Simulation summary

compound	symmetry	case	functional	remark	result	expt.
cubic InB3N4	P-43m	-	PBE	-	theoretical E_gap 3.42 eV	-
tetragonal ordered Na0.5Li0.5BO2	I-4	[110] axis strained uniaxially by -2.4%	PBE	-	effective mass of electrons 0.65 mₑ	-
rhombohedral ZnMnSeTe	R-3m	ferromagnetic configuration	PBEsol	doubtful	E_form -0.17 eV per atom	-
SnGeSe4	-	sheet	PBEsol	-	E_vac − E_CBM 5.52 eV	-
orthorhombic Si2CO6	C222	-	PBE	-	theoretical E_gap 5.90 eV	-
rhombohedral Ga2O3	R-3	-	LDA	-	mean atomic volume 10.2 Å^3/atom	Ga2O3 (C2/m): volume = 10.44 Å³/atom (273 K, diffraction)
tetragonal Li2VSe2	P-4m2	-	SevenNet-l3i5 (machine-learned potential)	-	lowest optical phonon frequency at Γ (imaginary shown as negative) 89.71 cm^-1	-
cubic Ga4C	P-43m	-	PBE	doubtful: it includes the strain energy of another functional's geometry	E_form 0.50 eV per atom	-
HgMg2STe2	P3m1	-	PBEsol	-	effective mass of electrons 0.07 mₑ	-
NbCu	P4/nmm	-	PET-MAD-S 1.6 (machine-learned potential)	without LO-TO splitting	ω_max(Γ) 227 cm^-1	-
rock-salt VO	-	-	PBEsol	-	mean atomic volume 8.9 Å^3/atom	volume = 8.74 Å³/atom (diffraction)
rhombohedral ordered Cd0.4Zn0.6S0.8Se0.2	R3m	-	PBEsol	-	lattice parameter along the a axis 3.950 Å; c lattice constant 48.89 Å; ρ 4.737 g/cm³; mean nearest-neighbour (NN) spacing 2.392 Å	-
tetragonal CuSn3O4	P4mm	biaxially strained by +3% in the (001) plane	r2SCAN+rVV10	-	theoretical E_gap 0.00 eV	-
Cd2SeTe	P-4m2	-	r2SCAN	-	theoretical E_gap 0.91 eV	-
Bi4Se3Te3	C2	-	PET-OMAD-S (machine-learned potential)	-	E_form -0.19 eV per atom	-
orthorhombic NbCrN2	Pmm2	[001] axis strained uniaxially by +2.4%	WC	-	mean atomic volume 9.5 Å^3/atom	-